According to GGA-PBEsol, Ge3 S1 Se2 (Immm) has a lowest ω_opt(Γ) (< 0 if imaginary) of -100.5 cm⁻¹.
Experiment gives O6 Ti2 Zr1 (srilankite, Pbcn) a density of 4.77 g/cm³. According to r²SCAN, O6 Ti2 Zr1 (Immm) has a crystallographic density D_x of 5.305 g/cm³, an average nearest-neighbour interatomic distance of 2.078 Å, a unit cell dimension a of 3.504 Å, a lattice parameter b of 4.905 Å, a cell length c of 10.30 Å and a Ti-site bond length averaged over the 8 nearest neighbours of 2.102 Å.
At the GGA-PBEsol level, Ir1 Pt1 W2 (Pmm2) (remark: without LO-TO splitting) shows a highest Γ-point phonon frequency of 192 cm⁻¹.
At the PET-OMat-S (machine-learned potential) level, Al4 Ga1 Hg1 Se8 (F-43m) shows a ΔE_f of -0.66 eV per atom.
At the r²SCAN level, tritin tetranitride (Sn3N4) (I-43d) (remark: doubtful) shows a reciprocal of the direction-averaged inverse hole effective mass of 1.326 m_e.
At the GGA-PBE level, Mo1 Se4 V1 (P-6m2) (using the MoVS4 cell parameters) shows a mean density of states in a window of roughly ±0.2 eV centred on E_F of 0.315 states/eV per atom, a spin polarization P close to the Fermi level of -16.73 % and a highest spin moment of any atom of 0.929 μB.
According to GGA-PBE, Hf1 N2 W1 (P-6m2) (25% unlike-species pairs, P-6m2 ordering) has a mean density of states in a window of roughly ±0.4 eV centred on E_F of 0.178 states/eV per atom.
At the PBE+U level, As2 Ca2 Cr1 O9 (P21/m) shows a unit cell dimension a of 8.085 Å, a lattice parameter b of 5.842 Å, a cell length c of 8.522 Å and a conventional unit cell angle β of 112.3 °.
At the LDA level, Co1 Mn2 Pd1 (P4/mmm) shows a magnetic moment of 2.23 μ_B/atom.
According to PBEsol+U, AgReO4 (I41/a) (remark: doubtful) has a reciprocal of the direction-averaged inverse hole effective mass of 1.980 m_e.
At the GGA-PBE level, HfO2 (C2/m) (+1.6% biaxial strain in the (100) plane) shows an energy relative to the unstrained structure of 5.853 meV/atom and an average in-plane normal stress (+ tensile, − compressive) of 4.115 GPa.
At the GGA-PBE level, a sheet of VSeTe (+1% biaxial strain in its plane) shows a highest spin moment of any atom of 1.083 μB, an energy relative to the unstrained structure of 1.853 meV/atom and a mean in-plane 2D stress (positive = tensile) of 0.895 N/m.
At the GGA-PBEsol level, Al1 As2 Ga1 (P3m1) shows a lowest ω_opt(Γ) (< 0 if imaginary) of 61.41 cm⁻¹.
Experiment gives CoPt (P4/mmm) an ordered moment of 1.7 μB (for Co, on a powder). According to r²SCAN, fct CoPt (1.5 GPa) has a mean density of states in a window of roughly ±0.2 eV centred on E_F of 0.736 states/eV per atom, a mean carrier speed at the Fermi energy of 4.635 10⁵ m/s, a spin polarization P close to the Fermi level of -59.45 % and a highest spin moment of any atom of 2.146 μB.
According to GGA-PBEsol, Mg2Zn2SeTe3 (Pm) (+1% biaxial strain in the (001) plane) has a reciprocal of the direction-averaged inverse hole effective mass of 0.286 m_e, an energy relative to the unstrained structure of 1.298 meV/atom and an average in-plane normal stress (+ tensile, − compressive) of 0.759 GPa.
At the GGA-PBE level, Ca1 O6 Sr1 Zr2 (P4/mmm) shows a volume of 14.3 Å3/atom.
According to PBEsol+U, Ba2TiPbO6 (Fm-3m) has a calculated lowest direct bandgap of 1.512 eV.
At the GGA-PBEsol level, Hf1 O8 Si2 Zr1 (I-4m2) (6 GPa) shows a unit cell dimension a of 6.535 Å, a cell length c of 5.936 Å, a crystallographic density D_x of 5.946 g/cm³, an average nearest-neighbour interatomic distance of 1.700 Å, a shortest O nearest-neighbour distance of 1.620 Å and a d_max from O to its first coordination shell of 1.621 Å.
At the HSE level, As3 B1 Ga2 (P3m1) ((0001) biaxial strain, ε = -1%) shows a calculated lowest direct bandgap of 0.651 eV.
According to optB88-vdW, boron nitride (BN) (P63/mmc) ((0001) biaxial strain, ε = +1.2%) has an energy relative to the unstrained structure of 8.275 meV/atom and an average in-plane normal stress (+ tensile, − compressive) of 11.99 GPa.
At the PET-OMAD-S (machine-learned potential) level, Pb1 Se1 Te1 Zn1 (P3m1) shows a lowest ω_opt(Γ) (< 0 if imaginary) of 20.32 cm⁻¹.
According to LDA, LiTi3S6 (P-3m1) has a mean density of states in a window of roughly ±0.2 eV centred on E_F of 0.359 states/eV per atom.
At the LDA level, Ca1 O6 Ru2 Sr1 (I-42m) shows a mean density of states in a window of roughly ±0.2 eV centred on E_F of 0.777 states/eV per atom, a spin polarization P close to the Fermi level of -12.39 % and a highest spin moment of any atom of 0.833 μB.
At the HSE06+D3(BJ) level, Hg1 N1 P1 Si1 (P3m1) (uniaxially strained by +0.75% along [11-20]) shows a calculated band-gap energy of 0.89 eV.
At the rev-vdW-DF2 level, Mg1 O2 Sn1 (P4mm) (4 GPa) shows a volume of 14.7 Å3/atom.
At the MACE-MPA-0 (machine-learned potential) level, B2 Ir3 Pt3 Zr2 (P4mm) (remark: doubtful: it relaxed to a cell whose proportions differ from the given one's by over 8%; without LO-TO splitting) shows a highest Γ-point phonon frequency of 617 cm⁻¹.
According to GGA-PBE, Zn2Hg2S3Se (Pmm2) (+0.8% uniaxial strain along [100]) (remark: doubtful: the gap is so narrow that the bands may be inverted) has an effective mass of electrons of 0.04 m_e.
According to GGA-PBE, C2 Cu3 Ru3 Sc2 (P-4m2) has a mean density of states in a window of roughly ±0.2 eV centred on E_F of 0.338 states/eV per atom.
Experiment gives CoCl2 (R-3m) a volume of 21.09 Å³/atom (diffraction). At the r2SCAN+rVV10 level, cobaltous chloride (CoCl2) (C2/m) shows a volume of 20.5 Å3/atom.
According to PW91, an atomically thin sheet of germanium(II) iodide (GeI2) has an average in-plane Young's modulus of the sheet of 23.06 N/m.
At the GGA-PBE level, Ir3 Pt1 (Cmmm) (uniaxially strained by +1.6% along [100]) shows a volume of 14.9 Å3/atom.
When AgCrS2 (R3m) is measured, the volume is 17.93 Å³/atom (4 K, diffraction). At the r²SCAN level, silver chromium disulfide (AgCrS2) (R3m) shows a volume of 18.3 Å3/atom.